CdZn2Te3 (P3m1), chlorine-on-tellurium substitution (site 1 of 6), substitution level 1/18 by LDA -> computed largest gap near E_F 0.339 eV, computed energy gap between occupied and unoccupied states 0.000 eV
W2Ru3Ir3 (P-6m2), molybdenum-on-tungsten substitution (site 1 of 2), substitution level 1/6 by PBEsol -> substitution energy E_sub 0.07 eV
TiFe3C (Pm-3m), hafnium-on-titanium substitution, substitution level 1/8 by rMS-RPBEl -> DOS near E_F (about ±0.4 eV) 0.545 states/eV per atom
ZnSnSb2 (I-42d) by r2SCAN -> volume 31.6 Å³/atom
OsSi (Pm-3m), Ru substituting for Os, 1 in 16 by HSE06 -> substitution energy E_sub -0.72 eV
chalcopyrite AgAlS2 by PBEsol+D3 -> computed energy gap 2.10 eV; vs expt.: band gap 3.13 eV (chalcopyrite)
TiVC (I41md), (110) face, 6.4 Å slab by PET-OMat-S (machine-learned potential) -> E_surf 2.03 J/m²
VWSn (I4/mmm), tantalum-on-vanadium substitution, substitution level 1/10 by HSE06 -> DOS near E_F (about ±0.4 eV) 0.562 states/eV per atom
VTa4NbC6 (P-3m1), neutral vanadium monovacancy, simulation box of 48 atoms by r2SCAN -> mean radial shift ⟨Δr⟩ of the defect's first neighbours (negative if inward) 0.050 Å, maximum host-atom displacement 0.083 Å
BaSrCu2Si2 (P-3m1), (11-20) face, 6.1 Å slab by r2SCAN -> E_surf 0.90 J/m²
KNaMg2P2 (P4mm), neutral phosphorus monovacancy (site 1 of 2), simulation box of 24 atoms by HSE06 -> computed energy gap between occupied and unoccupied states 0.000 eV
BaNi3Zn2 (P6/mmm), neutral Zn vacancy, 36-atom cell, from the pure elements by PBEsol -> energy of formation 1.58 eV
chalcopyrite MgSiAs2 (I-42d), sodium-on-magnesium substitution, substitution level 1/10 by WC -> computed largest gap near E_F 1.171 eV, computed energy gap between occupied and unoccupied states 0.000 eV; vs expt.: undoped MgSiAs2 (I-42d): band gap 1.83 eV
Pt2Ni2Cu2Al9 (P-3m1) by r2SCAN -> DOS near E_F (about ±0.4 eV) 0.197 states/eV per atom
RuCoCu2 (P4/mmm), (110) face, 7.1 Å slab by PBEsol -> average distance from each atom to its closest neighbor 2.417 Å, separation of the film's two opposite outermost atomic planes 5.282 Å, minimum nearest-neighbour distance 2.325 Å
Sn2Si5C (Cm), (010) face, 9.6 Å slab by r2SCAN -> work function Φ 4.87 eV